{"compound": "rhombohedral SnGe7", "space_group": "R3m", "method": "DFT-PBE", "mean atomic volume [Å³/atom]": 26.1}
{"compound": "monoclinic LiCo2GaO4", "space_group": "C2/m", "method": "DFT-PBEsol", "mean atomic volume [Å³/atom]": 9.4}
{"compound": "c-BP", "method": "DFT-PBE", "mean atomic volume [Å³/atom]": 11.7, "experimental value": "volume 11.77 Å³/atom (diffraction)"}
{"compound": "orthorhombic Li2Al", "space_group": "Cmcm", "method": "PW91", "mean atomic volume [Å³/atom]": 16.6}
{"compound": "tetragonal Na2Zn2O3", "space_group": "P4_32_12", "system": "(100) biaxial strain, ε = -1%", "method": "DFT-PBEsol", "mean atomic volume [Å³/atom]": 12.7, "experimental value": "unstrained Na2Zn2O3 (P21/c): volume 12.91 Å³/atom (diffraction)"}
{"compound": "trigonal CaCd2P2", "space_group": "P-3m1", "system": "ε_[11-20] = -0.8%, uniaxial", "method": "MACE-MPA-0 (machine-learned potential)", "mean atomic volume [Å³/atom]": 22.9, "experimental value": "unstrained CaCd2P2 (P-3m1): volume 22.28 Å³/atom (diffraction)"}
{"compound": "rhombohedral ScF3", "space_group": "R-3c", "method": "PET-OMAD-S (machine-learned potential)", "remark": "doubtful", "mean atomic volume [Å³/atom]": 16.3, "experimental value": "ScF3 (Pm-3m): volume 16.15 Å³/atom (300 K, diffraction)"}
{"compound": "tetragonal BaZnAsF", "space_group": "P4/nmm", "method": "SevenNet-l3i5+D3(BJ) (machine-learned potential)", "mean atomic volume [Å³/atom]": 21.4}
{"compound": "Co4GeSi3", "space_group": "P21", "system": "+3.6% uniaxial strain along [010]", "method": "DFT-r2SCAN", "mean atomic volume [Å³/atom]": 11.9}
{"compound": "cubic PbZrO3", "space_group": "Pm-3m", "system": "at 4 GPa", "method": "SCAN", "mean atomic volume [Å³/atom]": 14.0, "experimental value": "PbZrO3 (Pbam) at ambient pressure: volume 14.25 Å³/atom (300 K, diffraction)"}
{"compound": "monoclinic HfTi3Si2Ge2", "space_group": "Pm", "method": "PET-OMAD-S (machine-learned potential)", "mean atomic volume [Å³/atom]": 15.6}
{"compound": "orthorhombic Ta2O5", "space_group": "Pmm2", "system": "pressurized to 10 GPa", "method": "DFT (LDA)", "mean atomic volume [Å³/atom]": 11.7, "experimental value": "Ta2O5 (Pmmm) at ambient pressure: volume 12.73 Å³/atom (diffraction)"}
{"compound": "hexagonal Zn3HgTe4", "space_group": "P6_3mc", "method": "Stillinger-Weber (force field)", "mean atomic volume [Å³/atom]": 29.6}
{"compound": "rhombohedral MgZnO2", "space_group": "R3m", "system": "(0001) biaxial strain, ε = -1.6%", "method": "DFT-PBEsol", "mean atomic volume [Å³/atom]": 11.6}
{"compound": "zinc-blende MoN", "method": "DFT-PBEsol", "mean atomic volume [Å³/atom]": 12.2, "experimental value": "MoN (P63mc): volume 10.01 Å³/atom (diffraction)"}
{"compound": "monoclinic Ga6N5P", "space_group": "Cm", "system": "ε_[010] = +3%, uniaxial", "method": "MACE-MPA-0 (machine-learned potential)", "mean atomic volume [Å³/atom]": 13.3}
{"compound": "Sr2Bi", "space_group": "I4/mmm", "method": "PBE+D4", "mean atomic volume [Å³/atom]": 38.8, "experimental value": "volume 36.98 Å³/atom (diffraction)"}
{"compound": "InP", "method": "r²SCAN+D3(BJ)", "mean atomic volume [Å³/atom]": 25.4, "experimental value": "volume 25.27 Å³/atom (diffraction)"}
{"compound": "trigonal TaAsI", "space_group": "P3m1", "method": "DFT (LDA)", "mean atomic volume [Å³/atom]": 22.7}
{"compound": "M'-LuTaO4", "space_group": "P2/c", "method": "DFT-PBE", "mean atomic volume [Å³/atom]": 12.8, "experimental value": "volume 11.92 Å³/atom (diffraction)"}
{"compound": "trigonal Cd2HgS2Se", "space_group": "P3m1", "system": "(0001) biaxial strain, ε = +1.6%", "method": "Stillinger-Weber (force field)", "mean atomic volume [Å³/atom]": 26.4}
{"compound": "yellow TlI", "method": "DFT (LDA)", "mean atomic volume [Å³/atom]": 34.6, "experimental value": "volume 38.86 Å³/atom (diffraction)"}
{"compound": "monoclinic W3MoS2Te6", "space_group": "Pm", "system": "ε_[100] = -1.2%, uniaxial", "method": "rev-vdW-DF2", "mean atomic volume [Å³/atom]": 24.2}
{"compound": "trigonal FeCoO2", "space_group": "P3m1", "method": "DFT-PBEsol", "mean atomic volume [Å³/atom]": 9.3}
{"compound": "SnGeBi2Te5", "space_group": "P1", "method": "DFT-PBEsol", "mean atomic volume [Å³/atom]": 32.3}
{"compound": "orthorhombic Ru2Pt", "space_group": "Immm", "method": "DFT-PBE", "mean atomic volume [Å³/atom]": 14.4}
{"compound": "orthorhombic KScHf2O6", "space_group": "Amm2", "method": "RPBE", "mean atomic volume [Å³/atom]": 14.4}
{"compound": "Sc2InAlGaN5", "space_group": "Cm", "system": "+3% biaxial strain in the (001) plane", "method": "DFT-PBE", "mean atomic volume [Å³/atom]": 11.4}
{"compound": "rhombohedral NaAgIBr", "space_group": "R3m", "method": "PET-MAD-S 1.6 (machine-learned potential)", "mean atomic volume [Å³/atom]": 28.1}
{"compound": "cubic LaAlO3", "system": "ε_[110] = -1.5%, uniaxial", "method": "PBE+D3", "mean atomic volume [Å³/atom]": 10.8, "experimental value": "unstrained LaAlO3 (Pm-3m): volume 11.08 Å³/atom (diffraction)"}
{"compound": "tetragonal Pb2ZrTiO6", "space_group": "P4/mmm", "system": "pressurized to 2.5 GPa", "method": "DFT-PBEsol", "mean atomic volume [Å³/atom]": 12.9}
{"compound": "trigonal Mo4S5Se3", "space_group": "P3m1", "system": "(0001) biaxial strain, ε = +1.2%", "method": "PBE+D3(BJ)", "mean atomic volume [Å³/atom]": 18.5}